Simulation summary

- Rh4Ru2Mo3B6 (P1): a learned potential, which relaxed it where DFT didn't volume V from ML-potential-only geometry optimization 10.81 Å3/atom, formation energy after relaxation with a machine-learned potential only -0.316 eV atom⁻¹, ML-potential energy above competing phases at the potential's own optimised structure 63 meV per atom
- LuPt (Pm-3m): r²SCAN solar absorptance of a flat surface 32 %, localized surface plasmon resonance quality factor −ε1/ε2 at 633 nm 1.19, reflectance at 633 nm 68 %, visible light transmission (VLT) at 10 nm film thickness 51 %, polarised reflectance contrast ΔR at 633 nm 0 points, plasma frequency anisotropy ωp,mid/ωp,max along the principal axes 1
- Rb2NaP (Cmcm): HSE06 formation enthalpy -0.23 eV atom⁻¹
- PdTe2 (P-3m1): r2SCAN, from the optical spectrum ωp,intra 5.64 eV [experiment: plasma energy = 4.5 eV (in the basal plane, 10 K, infrared reflectivity)]
- Li2SiS3 (Imm2): r²SCAN formation enthalpy -1.18 eV atom⁻¹
- Tl2AcSr (Fm-3m): PBE average volume per atom 35.2 Å3/atom
- Lu2O(CO3)2 (P42/m): r2SCAN, of the electrons alone, at long wavelengths RI 1.628, refractive index anisotropy (Δn) 0.026
- Ga2BeThB (I4mm): anisotropic Eliashberg theory in PBEsol Tc obtained by solving the anisotropic Eliashberg equations 0.5 K
- AlI3 (P21/c): HSE06 theoretical band-gap energy 3.99 eV
- calcium hexafluorozirconate (R-3): HSE06 theoretical minimum direct band gap 9.49 eV
- SnBaTeS (P4/nmm): r2SCAN+rVV10 average volume per atom 32.5 Å3/atom
- PtOs2 (P-3m1): r²SCAN inverse absorption coefficient α⁻¹ at 30.4 nm from time-dependent density functional theory 13.9 nm, inverse absorption coefficient α⁻¹ at 58.4 nm from time-dependent density functional theory 3.5 nm, TDDFT reflectance at 30.4 nm 2.17 %, TDDFT reflectance at 58.4 nm 35.7 %
- LiAlC2N4 (C2/m): HSE06 ε∞ 3.39, lowest optical phonon frequency ω_opt(Γ) 182 cm⁻¹, ω_max(Γ) with LO–TO splitting 2348 cm⁻¹
- SrTl2O2 (P-3m1): HSE06 net spin moment 0.00 Bohr magnetons per atom
- HgIn2Se4 (I-4): r2SCAN, averaged at 300 K average hole effective mass 0.74 m₀
- YKGe4 (P-3m1): PBEsol 300 K nanowire resistivity for a square cross section 8 nm on a side 77.1 uOhm cm
- ZrTc2 (Fd-3m): PBEsol, harmonic lowest Γ-point optical phonon frequency (PBEsol, negative if imaginary) 138 cm⁻¹, ω_max(Γ) (PBEsol, no NAC) 305 cm⁻¹, min ωph(q) over cell-doubling q (PBEsol, < 0 if imaginary) 72 cm⁻¹, most negative imaginary-mode wavenumber calculated with the PBEsol functional (0 if none) 0 cm⁻¹, ω_max (PBEsol phonons) 305 cm⁻¹, mean vibrational frequency calculated with the PBEsol functional 152 cm⁻¹
- AgScO2 (P63/mmc): r²SCAN average volume per atom 13.8 Å3/atom
- B1 cadmium selenide: r2SCAN+rVV10 crystallographic density Dx 7.03 g cm⁻³, energy above the convex hull of competing phases 59 meV per atom, crystal binding energy relative to isolated atoms 2.68 eV atom⁻¹, density of states at the Fermi level 0.04 per eV per atom [experiment: CdSe (P63mc): density = 5.74 g/cm³ (300 K), cohesive energy = 2.46 eV per atom (Born-Haber cycle)]
- orthorhombic lanthanum dititanate (Cmc21): r²SCAN crystallographic density Dx 5.78 g cm⁻³, crystal binding energy relative to isolated atoms 7.01 eV atom⁻¹ [experiment: La2Ti2O7 (P21): density = 5.6 g/cm³]
- UBaO2Br6 (P1), window: 200 232: PBEsol frequency of the strongest IR mode between 200 and 232 cm⁻¹ 226 cm⁻¹, integrated molar absorption coefficient of the strongest IR line from 200 to 232 cm⁻¹ 79 km/mol per formula unit, total IR intensity per unit volume between 200 and 232 cm⁻¹ 0.24 km/mol per Å³, IR intensity ratio I_max(200–232 cm⁻¹)/I_total(full spectrum) 4 %, maximum zone-center phonon frequency without the nonanalytic correction 835 cm⁻¹
- BiCdRaP (P4/nmm): r2SCAN+rVV10 formation enthalpy -0.67 eV atom⁻¹
- potassium sodium niobate (Pmc21): r²SCAN theoretical minimum direct band gap 2.54 eV
- GaSr2Si3 (P3m1): r²SCAN average volume per atom 23.4 Å3/atom
- Ga2I3 (R-3): r2SCAN+rVV10 average volume per atom 42.2 Å3/atom [experiment: Ga2I3 (P21/c): volume = 37.40 Å³/atom (diffraction)]
- LiRh2P2 (I4/mmm): r2SCAN, for the best-conducting or the mean polarisation energy of the lowest-lying plasmon mode for the most conducting or the mean polarization 21.90 eV
- AlTc2 (I4/mmm): r²SCAN crystallographic density Dx 8.87 g cm⁻³, energy above the convex hull of competing phases -110 meV per atom, density of states at the Fermi level 0.57 per eV per atom [experiment: density = 8.895 g/cm³ (X-ray)]
- Al2PdRu (P4/mmm): r²SCAN average volume per atom 13.5 Å3/atom
- KMg4B3O9 (P2/c): r²SCAN (remark: without LO-TO splitting) top zone-centre optical mode 1414 cm⁻¹
- Rb3Lu2As3O12 (C2/c): r2SCAN, of the electrons alone, at long wavelengths RI 1.736, refractive index anisotropy (Δn) 0.009
- InPt2Y (Fm-3m): r²SCAN average volume per atom 19.3 Å3/atom
- GaGeSiAs (R3m): r2SCAN, of the electrons alone RI 3.550, refractive index anisotropy (Δn) 0.106